First-principles data

When Al2 Sc2 Zn15 in R3̄m is calculated with r2SCAN, the ρ is 6.51 g/cm³, the energy relative to competing phases is 8 meV/atom, the E_coh per atom is 2.16 eV per atom and the DOS(EF) is 0.19 per eV per atom.
When B1 Cd2 Pd6 in Fm3̄m is calculated with r2SCAN, the shear modulus G is 47 GPa and the Young's modulus (Y) is 129 GPa.
When Be1 Te2 Zn1 in I4̄2d (carriers: electrons) is calculated with a thermal average over PBEsol's bands (fitted to HSE06's, with spin-orbit coupling), the conduction-band conductivity mass m*σ based on HSE06 band energies is 0.390 m_e.
In the lab, GeI2 (P-6m2) shows a volume of 32.94 Å³/atom (diffraction). When 1T-germanium diiodide is calculated with HSE06+D3, the volume per atom is 33.8 Å³/atom.
We ran r2SCAN on B1 N3 Zr4 in R3̄m and found that its ΔHf is -1.60 eV per atom.
When I3 Te1 Tl1 in P1 is calculated with r2SCAN, the shear modulus G is 3 GPa and the Young's modulus (Y) is 9 GPa.
We ran r2SCAN on a Hf6 O1(0001) slab in R3̄ and found that its surface energy per unit area is 1.83 J m-2.
As measured, Sb2Te2Se (R-3m) has a band gap of 0.34 eV (296 K, optical transmission). When tetradymite-type Sb₂Te₂Se is calculated with HSE06, the calculated smallest direct gap is 0.39 eV and the calculated electronic band gap Eg with SOC included is 0.09 eV.
When Cd2 Cs1 I5 in P2₁/m is calculated with r²SCAN+rVV10 (remark: without LO-TO splitting), the highest optical phonon frequency at Γ is 199 1/cm.
In the lab, Hf2SnC (P63/mmc) shows a density of 11.8 g/cm³. When Hf2SnC MAX phase in P63/mmc is calculated with r2SCAN, the ρ is 11.70 g/cm³, the energy relative to competing phases is -25 meV/atom, the E_coh per atom is 6.77 eV per atom and the DOS(EF) is 0.37 per eV per atom.
When NdCuO2 (R-3m) is measured, the volume is 16.99 Å³/atom (diffraction). We ran r2SCAN on delafossite NdCuO₂ and found that its volume per atom is 17.2 Å³/atom.
When Fe1 Mn1 Si2 in P2₁ is calculated with r²SCAN+DMFT at 600 K with a fixed double counting, paramagnetic, with an assumed rate for phonons (remark: with mostly assumed scattering), the electrical resistivity ρ of the paramagnetic phase at 600 K from DMFT is 202 μΩ-cm.
When La11 Ni4 Zn9 in Cmmm is calculated with r²SCAN+rVV10, the ρ is 6.92 g/cm³, the energy relative to competing phases is -5 meV/atom, the E_coh per atom is 3.71 eV per atom and the DOS(EF) is 0.73 per eV per atom.
We ran HSE06 on Pr2O2Se in P-3m1 (remark: 4f levels left out) and found that its calculated smallest direct gap is 3.69 eV.
When B2 Ir3 Nd1 in P6/mmm is calculated with r2SCAN, the shear modulus G is 104 GPa and the Young's modulus (Y) is 273 GPa.
We ran r²SCAN+rVV10 on Al1 Ga1 Hg1 Se4 in I4̄ and found that its largest principal value of the r2SCAN BTE lattice thermal conductivity tensor at room temperature is 2.15 W/m·K.
When Sr2PbO4-type cadmium stannate is calculated with r²SCANh, the calculated band gap Eg is 1.97 eV.
We ran r2SCAN on lead sesquioxide in P2₁/c and found that its largest principal value of the r2SCAN BTE lattice thermal conductivity tensor at room temperature is 2.14 W/m·K.
When Y3C2 in P-3m1 is calculated with optB86b-vdW, the volume per atom is 20.5 Å³/atom.
We ran r2SCAN on YNbPt6 in P4/mmm and found that its ΔHf is -0.89 eV per atom.
When Y2CSe in P63/mmc (temperature: 300) is calculated with derived from AMSET without the carriers' screening of phonons (r²SCAN's bands fitted to HSE06's, with spin-orbit coupling), and from the phonons' Boltzmann equation (r²SCAN), the ZT_max (n-type, T = 600 K, κph scaled from 300 K) is 0.2309.
When a Bi1 Na3 O4(1 0 1̄) slab in P2/c is calculated with r2SCAN, the valence band maximum below the vacuum level is 5.52 eV.
We ran Boltzmann equation in r²SCAN, with O's mass set to 4 on Ba2SrTeO6 in R-3 (temperature: 300, mass of: O, mass: 4.0) and found that its orientation-averaged phonon thermal conductivity at room temperature from the Boltzmann transport equation using r²SCAN and a modified mass for one element is 1.25 W/m·K, its phonon thermal conductivity κph in the highest-κ direction at room temperature, from the Boltzmann equation with r2SCAN and a modified mass for one element is 1.39 W/m·K, its lattice thermal conductivity along the least conductive direction at room temperature (BTE, r2SCAN, one element's atomic mass modified) is 1.19 W/m·K, its r2SCAN-BTE phonon thermal conductivity anisotropy factor (highest/lowest direction) at room temperature after changing the atomic mass of one element is 1.17, its isotopically pure average lattice thermal conductivity at room temperature (r2SCAN, BTE, one element's mass changed) is 1.26 W/m·K and its mean phonon Γ/ω at room temperature (r2SCAN BTE, atomic mass of one species altered) is 7.45 %.
When Ca1 Mo6 Te8 in R3̄ is calculated with r²SCAN+rVV10, the largest principal plasma frequency is 1.25 eV and the ħω_p,max − ħω_p,min is 0.45 eV.